Simulation summary

C12H16Cl2CuN4O8 [P-1]; r2SCAN+rVV10; mean atomic volume: 9.4 Å3/atom [lab value: volume 10.03 Å³/atom (296 K, diffraction)]
AlAg5Cl8 [I-4m2]; r2SCAN+rVV10; mean atomic volume: 27.7 Å3/atom
NaK4Rb3Br8 [R-3m]; r2SCAN+rVV10; mean atomic volume: 35.9 Å3/atom
BaPtBr5 [C2/c]; r2SCAN+rVV10; mean atomic volume: 29.1 Å3/atom
C14H12CoN2O10 [P-1]; r2SCAN+rVV10; mean atomic volume: 9.1 Å3/atom [lab value: volume 9.77 Å³/atom (293 K, diffraction)]
Pd6NbTi [P4/mmm]; r2SCAN; mean atomic volume: 15.1 Å3/atom
Ni9Cr2Mo [P4/mmm]; r2SCAN; mean atomic volume: 11.3 Å3/atom
Pa2Pd2PbS6 [P-1]; r2SCAN; mean atomic volume: 24.1 Å3/atom
Zn2PtMg [Pmmn]; r2SCAN; mean atomic volume: 14.9 Å3/atom
C20H26N4O6 [P-1]; r2SCAN+rVV10; mean atomic volume: 8.5 Å3/atom
Zr3FeZn [Fmmm]; r2SCAN; mean atomic volume: 19.2 Å3/atom
AuSb [Fm-3m]; r2SCAN; mean atomic volume: 23.1 Å3/atom